Simulation summary

1. Pb3MgS2Se2 in R-3m: GGA-PBEsol volume 24.9 Å³ per atom
2. NbRh2Cu in P4/mmm: r2SCAN meta-GGA (remark: without LO-TO splitting) top optical phonon 228 cm⁻¹
3. Li2ZnSiS2Te2 in C2: GGA-PBEsol transverse speed of sound in a polycrystal 2.077 km/s, elastic Debye temperature 244.1 K
4. Ni2Se in Cmcm: MN15-L density of states within about 0.2 eV of the Fermi level 1.029 states/eV per atom
5. Sn6S3SeTe2 in C2/m: PET-OMat-S (machine-learned potential) lowest optical phonon at the zone centre (negative if imaginary) -61.01 cm⁻¹
6. ZrNbMoP3 in R3: HSE06 hybrid DFT energy of formation -1.09 eV per atom
7. ThOsH6 in R-3m, +3% biaxial strain in the (10-10) plane, other dimensions held: r²SCAN+rVV10 energy relative to the unstrained cell 11.72 meV/atom, mean in-plane stress, positive in tension 6.853 GPa
8. Sn3PtS6Se2 in P3m1: r²SCAN+D3(BJ) energy of formation -0.54 eV per atom
9. chalcopyrite CdGeP2 in I-42d, (110) in-plane biaxial strain of -1%: HSE06 hybrid DFT calculated smallest direct gap 1.751 eV, energy relative to the unstrained cell 2.070 meV/atom, mean in-plane stress, positive in tension -1.484 GPa [experiment: unstrained CdGeP2 (chalcopyrite, I-42d): band gap = 1.8 eV (298 K)]
10. CdHg3Te2Se2 in C2: r2SCAN meta-GGA volume 32.3 Å³ per atom
11. Ti5Al in Cmmm: GGA-PBEsol (remark: doubtful) electron-phonon coupling constant λ 0.812, electrons' mean free path at 300 K 1.435 nm
12. orthorhombic IrSi: r2SCAN meta-GGA energy of formation -0.74 eV per atom [experiment: formation enthalpy = -129 kJ/mol]
13. ZnSiAs2 in R3m: r2SCAN meta-GGA volume 21.8 Å³ per atom
14. hexagonal Sc3In in P63/mmc: HSE06 hybrid DFT lowest optical phonon at the zone centre (negative if imaginary) 94.66 cm⁻¹
15. Nb10SnPb in C2/m: WC calculated band gap 0.00 eV
16. Mg2Zn3Se5 in R3m: r2SCAN meta-GGA volume 24.1 Å³ per atom
17. Lu2AsBi in R-3m, (0001) in-plane biaxial strain of +1.2%: WC density of states within about 0.2 eV of the Fermi level 0.170 states/eV per atom, mean Fermi velocity 6.895 10⁵ m/s
18. Mg2Ge2AsP3 in C2: DFT-LDA calculated band gap 1.32 eV
19. RhPdZnGe in P4mm: GGA-PBEsol density of states within about 0.2 eV of the Fermi level 0.509 states/eV per atom, mean Fermi velocity 3.871 10⁵ m/s, elastic constant C11 181.8 GPa, elastic constant C12 197.3 GPa, elastic constant C13 152.9 GPa, elastic constant C33 232.1 GPa
20. SrInP in P3m1, on the lattice of SrInAs: MVS calculated smallest direct gap 0.936 eV
21. Li2TeI6 in P-31m: r²SCAN+D3(BJ) calculated band gap 1.99 eV
22. ZrSi4C5 in P3m1: optB88-vdW mean electron mass 0.66 electron masses
23. SrNiSeO6 in P312: GGA-PBEsol hole mass (harmonic mean over directions) 2.782 m_e, shear modulus (Hill average) 56.58 GPa, Young's modulus (Hill average) 146.1 GPa, elastic constant C11 244.2 GPa, elastic constant C12 98.79 GPa
24. KHClI in Pm, at p = 4 GPa: GGA-PBEsol (remark: without LO-TO splitting) top optical phonon 1197 cm⁻¹
25. Ir4Se3SF4 in R3m: DD-r²SCANH+SOC calculated band gap 2.14 eV
26. LaPdZn2Al in Imm2: r²SCAN+D3(BJ) calculated band gap 0.00 eV
27. chalcopyrite AgInS2: PET-OMat-S (machine-learned potential) volume 25.2 Å³ per atom [experiment: volume = 24.16 Å³/atom (diffraction)]
28. TiNiSi4 in R-3m, -0.75% uniaxial strain along [11-20]: GGA-PBEsol (remark: without LO-TO splitting) top optical phonon 418 cm⁻¹
29. AgGaSe2O8 in C2/m, same cell size and shape as AgInSe2O8: HSE06 hybrid DFT calculated band gap 2.96 eV
30. ZnBiTe in Pmn21: r2SCAN meta-GGA lowest optical phonon at the zone centre (negative if imaginary) 30.40 cm⁻¹
31. K3Cu3P2 in R-3m, at p = 2 GPa: r2SCAN meta-GGA (remark: without LO-TO splitting) top optical phonon 386 cm⁻¹
32. ordered ZrIn0.5Ga0.5 in P4/mmm: HSE06 hybrid DFT lowest optical phonon at the zone centre (negative if imaginary) 97.03 cm⁻¹